First-principles data

With LDA, we obtain for the Al2GaP2As (11-20) surface (P3m1) (slab thickness = 7.9 Å) an IP of 5.5 eV. With HSE06@PBE, we obtain for a 2D form of In2SeS (R3m) (2-layer stack) (remark: doubtful) an IP of 6.5 eV. With GGA-PBEsol, we obtain for the NiAu (001) surface (C2/m) (slab thickness = 8.6 Å) an average nearest-neighbor distance of 2.517 angstrom, a slab thickness d between the centres of the outermost atoms of 7.048 angstrom and a shortest interatomic contact of 2.426 angstrom. Calculations on the (100) surface of Cd2ZnTe3 (I-4m2) (6.8 Å film) with PBE+D3(BJ) yield an E_vac − E_CBM of 3.5 eV. Calculations on PtCuAl3 (P3m1) with EAM (force field) (remark: doubtful: it relaxed to a cell whose proportions differ from the given one's by over 8%; without LO-TO splitting) yield a highest optical phonon frequency at Γ of 332 cm^-1. With HSE03, we obtain for a substitutional Ca impurity at the Cd site in Sc2CdS4 (I41/amd) (1/4 substitution) a calculated largest spacing between adjacent energy levels near the Fermi level of 2.148 eV and a calculated occupied-unoccupied gap of 2.148 eV. Experimentally, undoped Sc2CdS4 (spinel, Fd-3m) has an optical gap of 2.3 eV (optical absorption). With LDA, we obtain for the SnSiGe2 (110) surface (I-42d) (H-terminated 6.3 Å slab) an IP of 4.8 eV. With HSE06@PBE, we obtain for MgBe3O4 (P3m1) a calculated band-gap energy of 6.4 eV. With GGA-PBEsol, we obtain for a substitutional P impurity at the C site in rock salt vanadium carbide (1/16 substitution) a substitution energy of 1.3 eV. With r²SCAN, we obtain for a neutral O vacancy (site 3 of 8) in MgZn7O8 (Pm) (32-atom cell, from the pure elements) (remark: doubtful: it includes the strain energy of another functional's geometry) a defect formation enthalpy ΔHf of 4.5 eV. Calculations on a 2D form of FePTe3 (C2/m) (2-layer stack) with GGA-PBEsol (remark: doubtful) yield a work function of 4.7 eV. With WC, we obtain for the wurtzite gallium antimonide (10-10) surface (slab thickness = 14.9 Å) (remark: doubtful: it includes the strain energy of another functional's geometry) a surface energy of 0.5 J m-2. Calculations on the thortveitite-type scandium disilicate (110) surface (slab thickness = 15.2 Å) with PET-OMAD-S (machine-learned potential) yield a surface energy of 1.0 J m-2. With PBE+D3(BJ), we obtain for CuBiSCl2 (Cmcm) a calculated largest spacing between adjacent energy levels near the Fermi level of 0.681 eV and a calculated occupied-unoccupied gap of 0.681 eV. As measured, it has a band gap of 1.44 eV (polycrystal, optical transmission). With PBE+D3(BJ), we obtain for Bi3SbTe6 (Pm) a lattice parameter a of 7.552 angstrom, a cell parameter along the b axis of 4.355 angstrom, a unit-cell parameter c of 10.39 angstrom, a crystallographic density Dx of 7.579 g/cc, an average nearest-neighbor distance of 3.066 angstrom and a conventional unit-cell parameter β of 104.0 degrees. Calculations on Mg4ZnO5 (C2/m) with GGA-PBEsol yield a ΔEf of -2.5 eV atom⁻¹. Calculations on the (010) surface plane of silica (SiO2) (Cc) (slab thickness = 13.1 Å) with rVV10 (remark: doubtful: it includes the strain energy of another functional's geometry) yield a surface energy of 1.8 J m-2. Experiment gives SiO2 (phase not stated) a mean surface energy of 0.287 J/m². With revPBE+D3(BJ), we obtain for a neutral Al vacancy (next to 1 Al and 3 Se) in a sheet of Al2SeS (vs. pure elements, 36 atoms/cell) (remark: doubtful: it includes the strain energy of another functional's geometry) a defect formation enthalpy ΔHf of 2.4 eV. With GGA-PBE, we obtain for a substitutional Au impurity at the Hg site in a sheet of mercuric sulfate (HgSO4) (1/4 substitution) an E_vac − E_CBM of 6.6 eV. With GGA-PBE, we obtain for Zr2AlP (Pmn21) a mean atomic volume of 18 Å³/atom. Calculations on the (11-20) surface plane of lanthanum yttrium oxide (LaYO3) (P3m1) (slab thickness = 7.6 Å) with GGA-PBE yield an E_vac − E_CBM of 1.3 eV. With LDA, we obtain for LiFe6Si2Ge2 (R3m) a net magnetic moment μ of 0.8 μB/atom. With GGA-PBEsol, we obtain for a substitutional N impurity at the O site (site 2 of 2) in HfZrGe2O8 (I-4) (1/16 substitution) a lattice parameter a of 4.875 angstrom, a unit-cell parameter c of 10.53 angstrom, a mean nearest-neighbor distance dNN of the dopant site of 1.823 angstrom and a change in average atomic volume of 0.826 %. Calculations on the GaAlP2 (11-20) surface (P3m1) (slab thickness = 3.8 Å) with PBE+D3(BJ) (remark: doubtful: it includes the strain energy of another functional's geometry) yield a surface energy of 0.9 J m-2.